Computed values

Compound; Symmetry; System; experiment; Method; Remark; Result
HfTiO4; P-4m2; at 3 GPa; -; DFT-PBEsol; doubtful; directionally averaged hole effective mass (harmonic mean) 1.126 m_e
ordered Si1.5Ge1.5N4; Pm, No. 6; strained +1.5% in shear between [100] and [010]; -; HSE06@PBE; -; calculated minimum direct energy gap 4.659 eV
WGe2; I4/mmm, No. 139; -; -; DFT-PBEsol; -; wavenumber of the lowest-lying optical phonon at the Brillouin zone centre (negative if imaginary) 171.2 1/cm
SnHfS4; P-4m2, No. 115; -; -; SevenNet-0 (machine-learned potential); -; V/N 21 A^3/atom
In2ZnAg2S5; P3m1, No. 156; under biaxial strain of +4.5% in the (0001) plane, other dimensions fixed; -; PBE+D3(BJ); -; "average nearest-neighbour interatomic distance 2.456 Å; shortest Ag–neighbor distance in the first coordination shell 2.418 Å; largest Ag–ligand distance in the first coordination shell 2.727 Å"
HfZrS4; P-3m1; -0.8% uniaxial strain along [1-100]; -; LDA (VWN); doubtful; effective mass of electrons 0.51 m_e
NbV2In; Ama2; +1.5% biaxial strain in the (001) plane; -; DFT-PBE; -; "largest Nb–ligand distance in the first coordination shell 3.136 Å; relative change in the (001) interplanar spacing -1.855 %"
ZnO; P6_3mc, No. 186; -; ZnO (wurtzite, P63mc): band gap = 3.38 eV; HSE06@PBE; -; calculated minimum direct energy gap 2.406 eV